Formula, Space group, System, Method, Result, lab value
Al3Co3NbTa, P4mm, -, r2SCAN, density of states within about 0.4 eV of the Fermi level 0.610 states/eV per atom; spin polarisation near the Fermi level -8.71 %; largest spin moment on one atom 1.394 μB, -
AlCu3, Immm, -, WC, density of states within about 0.4 eV of the Fermi level 0.269 states/eV per atom, -
Heusler AlCo2Ta, -, -, MS-PBEl, density of states within about 0.4 eV of the Fermi level 0.228 states/eV per atom; spin polarisation near the Fermi level 98.45 %; largest spin moment on one atom 1.125 μB, ordered moment 0.75 μB (for Co)
NiMg11Sr, C2/m, "neutral Mg-on-Ni antisite, 52-atom supercell", MS0, density of states within about 0.4 eV of the Fermi level 0.506 states/eV per atom, -